crystal	symmetry	system	method	remark	result	observed
BaC2Fe2	I4/mmm	ε_biax = +3% in the (001) plane, all other strains zero	DFT-PBEsol	without LO-TO splitting	top zone-centre optical mode 583 cm-1	-
Ge2Sn	P-3m1	ε_biax = -0.5% in the (0001) plane	HSE12	-	V/N 26.4 A^3/atom	-
Cs2YbCl4	I4/mmm	-	N12	-	lowest zone-center optical phonon frequency (negative if imaginary) -55.83 cm-1	-
rhodium monoarsenide (RhAs)	Pnma	-	DFT-HSE06	-	V/N 15.3 A^3/atom	volume 15.09 Å³/atom (diffraction)
AgCu2PS4	Pmn2_1	ε_biax = +1.6% in the (001) plane, all other strains zero	B3PW91	-	theoretical E_g (direct) 2.809 eV	-
CsKScBiS4	P2/m	-	DFT-r2SCAN	doubtful	CBM effective mass 0.81 mₑ	-
Au2Cu3In	P-62m	-	DFT-HSE06	-	theoretical band gap 0.00 eV	-
P4S5	P21	-	r²SCAN+D3(BJ)	without LO-TO splitting	top zone-centre optical mode 681 cm-1	-
Co4MnSc	F-43m	-	DFT-PBEsol	-	E_form -0.15 eV per atom	-
Mg3ZrTi2N6	C2/m	-	DFT-PBEsol	doubtful	CBM effective mass 0.39 mₑ	-
Ag2SSnTe2	P3m1	-	PET-OMAD-S (machine-learned potential)	without LO-TO splitting	top zone-centre optical mode 205 cm-1	-
HgMgN2Sr	I4mm	-	DFT-PBEsol	-	V/N 17.0 A^3/atom	-
Al2AuCaGa	I4mm	-	SCAN+rVV10	-	V/N 19.3 A^3/atom	-
Ag2InSe6Sr2Y	Cm	-	HISS+SOC	-	theoretical band gap 1.60 eV	-
ordered Ga0.5Al0.5As0.5Sb0.5	R3m	-	PBEsol0	-	theoretical band gap 1.12 eV	-
CoCrLa2O6	R-3	-	mBEEF	doubtful: it includes the strain energy of another functional's geometry	E_form -2.79 eV per atom	-